compound & space group & measured & method & shear elastic modulus [GPa] & tensile modulus [GPa] \\
\hline
Mg5InAs & P4/mmm & - & r2SCAN+rVV10 & 10 & 28 \\
cubic Laves phase ThOs$_{2}$ & - & - & r²SCAN & 29 & 83 \\
TlIn$_{3}$Te$_{4}$ & I422 & - & r²SCAN & 13 & 33 \\
RhTe$_{3}$ & Im$\bar{3}$ & - & r²SCAN & 17 & 48 \\
Re$_{7}$Ir & P6$_{3}$/mmc & - & r²SCAN & 209 & 533 \\
MoPt$_{2}$ & Immm & - & r²SCAN & 146 & 377 \\
SnBi$_{8}$Se & R3m & - & r2SCAN+rVV10 & 18 & 45 \\
Pt4SnS6 & R-3m & - & r2SCAN+rVV10 & 24 & 61 \\
zeta-divanadium pentoxide & - & - & r2SCAN+U & 38 & 95 \\
calcium iron arsenide & I4/mmm & - & r²SCAN & 23 & 63 \\
KNaNb2O6 & R3 & K0.5Na0.5NbO3 (alloy, Amm2): Young's modulus = 102 GPa (298 K, poled ceramic, constant field); KNaNb2O6 (alloy, Amm2): shear modulus = 47.2 GPa (resonant ultrasound spectroscopy) & r²SCAN & 31 & 84 \\
Tc$_{3}$O$_{8}$ & Pmma & - & r²SCAN & 110 & 282 \\